DFT results

Co2Pt3Rh3 (space group #47) by r²SCAN => V/N 14 A^3/atom
Ca2Bi3 (space group Immm) by r2SCAN+rVV10 => V/N 32 A^3/atom
CaCuNiSi (space group #160) by r²SCAN => V/N 17 A^3/atom
chlorothiazide (C7H6O4N3S2Cl) (space group #1) by r2SCAN+rVV10 => V/N 11 A^3/atom; vs expt.: volume 11.34 Å³/atom (130 K, diffraction)